CH8BN (Pnma): theory against experiment

Volume. Calculations give 7.61 Å³/atom with r2SCAN+rVV10. Experiment gives 8.16 Å³/atom (150 K, diffraction).